- ordered Cs0.75Rb0.25Br [Im-3m]: r2SCAN+rVV10 net magnetic moment μ 0.0 Bohr magnetons per atom
- Ca5Sb2Te3Cl10 [P-3m1]: HSE06 hybrid DFT calculated energy band gap 1.1 eV
- GeTa2O6 [C2/c]: DFT (PBE) mass density 7.51 g/cm^3, ΔE vs. competing phases -2 meV atom⁻¹, atomisation energy per atom 6.78 eV atom⁻¹
- KRbTe [P4/nmm]: HSE06 hybrid DFT calculated smallest direct band-gap energy Eg,dir 2.68 eV
- NaCl-type NpSb: r2SCAN+rVV10 highest magnetic moment on any atom 3.78 μB, magnitude of the spin polarisation P at the Fermi energy 50 %; vs lab value: ordered moment 2.5 μB (polycrystal, for Np)
- Mo2Te3S [Cm], no spin: r2SCAN+D4 volume 25 Å³/atom
- Zr3Ca2O8 [Pm], spin polarization neglected: r2SCAN meta-GGA mass density 4.72 g/cm^3, atomisation energy per atom 6.96 eV atom⁻¹
- WFe2N3 [P-6m2]: r2SCAN meta-GGA calculated energy band gap 0.0 eV
- MgBF4Br [P4_2/mmc]: r2SCAN meta-GGA heat of formation -2.9 eV atom⁻¹
- K2TiTeO6 [P4mm]: HSE06 hybrid DFT heat of formation -1.9 eV atom⁻¹
- BiCaO2I [Cmcm]: r2SCANh calculated smallest direct band-gap energy Eg,dir 4.26 eV, mass density 6.27 g/cm^3, ΔE vs. competing phases -92 meV atom⁻¹
- YAgS2 [R-3m]: r2SCAN meta-GGA heat of formation -1.5 eV atom⁻¹